DFT results

Within PBE+D3(BJ), 1T-TaS₂ [P-3m1] is found to have a mean density of states in a window of roughly ±0.2 eV centred on EF of 0.465 states/eV per atom, a ⟨vF⟩ of 5.600 10⁵ m/s, a direction-averaged Drude plasma frequency of 4.851 eV, an in-plane Drude plasma frequency of 5.667 eV, an intraband plasma frequency ωp (E ∥ c) of 2.523 eV and a ⟨ρλ⟩ (orientational average) of 12.68 10⁻¹⁶ Ω m². In the lab, TaS2 (P63/mmc) shows a plasma energy of 2.98 eV (roughly, in the basal plane, from the integrated optical conductivity, on a single crystal) and a plasma energy of 2.98 eV (single crystal, in the basal plane, in-plane reflectivity). Within PET-OMAD-S (machine-learned potential), CdHgS2 [P3m1] (-2.4% biaxial strain in the (10-10) plane) is found to have a lowest q = 0 optical phonon frequency ν_opt (minus sign if imaginary) of 26.62 1/cm. MnCo3Pt2Pd2 [Pmmm] was studied in PBEsol, where its total magnetic moment per atom equals 1.10 μB per atom. CoNiSi₄ [P4/mmm] (at 1.5 GPa) was studied in revPBE, where its computed VBM–CBM gap equals 0.00 eV. T′-La₂PdO₄ [I4/mmm] (at 2 GPa) was studied in r2SCAN, where its cell length a equals 4.052 Å, its unit-cell edge length c equals 12.47 Å, its density ρ equals 7.273 g/cm³, its mean nearest-neighbour (NN) spacing equals 2.226 Å, its minimum first-shell coordination distance d_min of La equals 2.376 Å and its d_max from La to its first coordination shell equals 2.376 Å. Experiment gives La2PdO4 (I4/mmm) at ambient pressure a = 4.055, c = 12.62 Å (diffraction) and a density of 7.177 g/cm³ (powder, X-ray). cubic Mg₂Sn (at 2 GPa) was studied in CHGNet 0.3.0 (machine-learned potential) (remark: without LO-TO splitting), where its maximum zone-center phonon frequency (no LO-TO splitting) equals 200 1/cm. Experiment gives Mg2Sn (antifluorite, Fm-3m) at ambient pressure a highest zone-centre phonon of 221 cm⁻¹ (ceramic, 300 K, Raman spectroscopy). TaMoCo₂ [Cmmm] was studied in PBE, where its E_f equals -0.04 eV atom⁻¹. Within LAK, Mn₂PtZn [P4mm] (remark: not the ground state) is found to have a total magnetic moment per atom of 1.82 μB per atom. Within MACE-MPA-0 (machine-learned potential), Zn2HfSnO6 [R3] (-1% biaxial strain in the (0001) plane) is found to have a cell volume per atom of 11.8 Å³/atom. Within PBE, CoFe [C2/m] is found to have a cell volume per atom of 11.4 Å³/atom. Measurements on CoFe (Pm-3m) find a volume of 11.66 Å³/atom (diffraction). rutile SnO2 [P42/mnm] (+1% biaxial strain in the (110) plane) was studied in r2SCAN, where its strain component in the direction normal to (110) equals -0.379 %. ordered Hf₀.₇₅Zr₀.₂₅O₂ [Amm2] (+1.5% biaxial strain in the (001) plane) was studied in PBE, where its me* equals 0.88 m₀. Co₂NiSi₂ [P-4c2] was studied in PBE, where its highest spin magnetic moment among all atomic sites equals 0.450 μB. Within revTPSS, InSc3O6 [R3] is found to have a computed VBM–CBM gap of 4.09 eV. Within MACE-MPA-0 (machine-learned potential), alpha-GeTe [R3m] is found to have a Hill shear modulus of 14.93 GPa, an E_VRH of 38.58 GPa, an elastic modulus C11 of 72.87 GPa, an elastic modulus C12 of 20.48 GPa, an elastic modulus C13 of 20.36 GPa and an elastic modulus C33 of 32.19 GPa. Measurements on it find a shear modulus of 23.4 GPa (ultrasonic pulse-echo time of flight) and a Young's modulus of 50.9 GPa (resonant ultrasound spectroscopy at room temperature). HfTe [P-6m2] was studied in PBEsol, where its lowest q = 0 optical phonon frequency ν_opt (minus sign if imaginary) equals 181.6 1/cm. ordered Zr₀.₅Hf₀.₅O₂ [P-3m1] (on the lattice of ZrTiO4) was studied in LDA, where its computed Eg (direct) equals 4.272 eV. Within PBEsol, MnPO4 [Cmcm] (+1% biaxial strain in the (001) plane) is found to have a mean density of states in a window of roughly ±0.4 eV centred on EF of 0.144 states/eV per atom, a degree of spin polarisation around EF of 99.75 % and a highest spin magnetic moment among all atomic sites of 3.624 μB. Within r2SCAN, TlCl [Fm-3m] is found to have a Hill shear modulus of 6.74 GPa, an E_VRH of 18.37 GPa, an elastic modulus C11 of 47.78 GPa, an elastic modulus C12 of 9.29 GPa and an elastic modulus C44 of 2.73 GPa. Experiment gives TlCl (Pm-3m) a shear modulus of 9 GPa and a Young's modulus of 25 GPa. Within mBJ, γ-Ge₃N₄ [Fd-3m] is found to have a computed VBM–CBM gap of 3.22 eV. Within PBE, Na₂SrSnO₄ [P-6m2] (-1.6% uniaxial strain along [0001]) (remark: doubtful: the gap is so narrow that the bands may be inverted) is found to have a hole effective mass (harmonic mean over directions) of 2.988 m₀. Within PBE, a nanosheet of WSSe (-1% biaxial strain in its plane) (remark: doubtful) is found to have an ionization energy of 5.02 eV. ordered Sc₀.₅In₀.₅N [P3m1] was studied in MACE-MPA-0 (machine-learned potential), where its lowest q = 0 optical phonon frequency ν_opt (minus sign if imaginary) equals 113.2 1/cm. Within LDA, CdZnNCl [P3m1] is found to have a computed VBM–CBM gap of 0.00 eV.